Task: estimate the HSE result for the point defect Bi_Pb in Sr2CaPbSe4 in P2/m (site fraction 1/4).
Answer: calculated largest energy gap near the Fermi level 2.383 eV and calculated energy separation between the highest filled and lowest empty states 0.000 eV

Task: estimate the LDA result for a nanosheet of RhPCl2.
Answer: calculated largest energy gap near the Fermi level 1.913 eV and calculated energy separation between the highest filled and lowest empty states 1.913 eV

Task: estimate the HSE06+D3(BJ) result for Si substituting for S in β-GaS in P63/mmc (1 in 16) (remark: doubtful).
Answer: calculated largest energy gap near the Fermi level 0.872 eV
When undoped GaS (P63/mmc) is measured, the band gap is 2.5 eV.

Q: What does LDA+U+SOC give for M-YTaO4?
A: The calculated largest energy gap near the Fermi level is 3.961 eV and the calculated energy separation between the highest filled and lowest empty states is 3.961 eV.
Experimentally, it has an optical gap of 5.0 eV (single crystal, absorption edge from Tauc plots of polarized transmittance).

Q: What does r²SCAN give for P substituting for Ge (site 4 of 8) in Ge11Si in C2 (1 in 33)?
A: The calculated largest energy gap near the Fermi level is 0.222 eV and the calculated energy separation between the highest filled and lowest empty states is 0.000 eV.

Task: estimate the HISS result for the point defect V_O^{×} (site 3 of 4) in Mg6CdZnO8 in C2/m (supercell of 32 atoms).
Answer: calculated largest energy gap near the Fermi level 3.299 eV and calculated energy separation between the highest filled and lowest empty states 3.299 eV

Task: estimate the HSE result for Al4P2AsSb in Amm2.
Answer: calculated largest energy gap near the Fermi level 1.071 eV and calculated energy separation between the highest filled and lowest empty states 1.071 eV

Q: What does HSE give for Ir substituting for Ta (next to 3 N and 3 O) in TaNO in C2/m (1 in 12)?
A: The calculated largest energy gap near the Fermi level is 1.674 eV, the calculated energy separation between the highest filled and lowest empty states is 1.674 eV, the total spin magnetic moment of the cell is 2 Bohr magnetons and the maximum site-projected spin moment is 0.767 Bohr magnetons.
When undoped TaNO (C2/m) is measured, the band gap is 2.03 eV (powder, optical).

Q: What does PBEsol0 give for Na3Ca3InP4 in P63mc?
A: The calculated largest energy gap near the Fermi level is 2.229 eV and the calculated energy separation between the highest filled and lowest empty states is 2.229 eV.

Task: estimate the HSE result for the point defect Si_Al (site 1 of 2) in Al2B4N5As in Cm (site fraction 1/8).
Answer: calculated largest energy gap near the Fermi level 0.414 eV and calculated energy separation between the highest filled and lowest empty states 0.000 eV

Task: estimate the DD-PBE0 result for S substituting for O (4-fold site) in TiTa3O6 in R-3 (1 in 24).
Answer: calculated largest energy gap near the Fermi level 0.984 eV and calculated energy separation between the highest filled and lowest empty states 0.984 eV

Task: estimate the r²SCAN result for Cl substituting for Se in α-SnSe in Pnma (12.5% Cl).
Answer: calculated largest energy gap near the Fermi level 0.440 eV and calculated energy separation between the highest filled and lowest empty states 0.000 eV
Measurements on undoped SnSe (Pnma) find a band gap of 0.91 eV (300 K, optical absorption edge).

Q: What does r2SCAN+rVV10 give for the point defect Co_Li^{×} in LiCoPO4 in C2/c (supercell of 42 atoms)?
A: The calculated largest energy gap near the Fermi level is 0.729 eV and the calculated energy separation between the highest filled and lowest empty states is 0.086 eV.
In experiments on undoped LiCoPO4 (Pnma), the optical gap is 4.6 eV (powder, main absorption edge in diffuse reflectance).

Task: estimate the BEEF-vdW result for the point defect Y_Sc (site 2 of 3) in Sc6ZnSnN8 in P-42m (site fraction 1/12).
Answer: calculated largest energy gap near the Fermi level 1.519 eV and calculated energy separation between the highest filled and lowest empty states 1.519 eV

Q: What does HSE give for SnSi7Ge8 in Amm2?
A: The calculated largest energy gap near the Fermi level is 1.040 eV and the calculated energy separation between the highest filled and lowest empty states is 1.040 eV.

Task: estimate the LAK result for chalcopyrite CuGaTe2 in I-42d (ε_biaxial = +2%, strain plane (001)).
Answer: calculated largest energy gap near the Fermi level 0.874 eV and calculated energy separation between the highest filled and lowest empty states 0.874 eV
Experiment gives unstrained CuGaTe2 (chalcopyrite, I-42d) a band gap of 1.23 eV.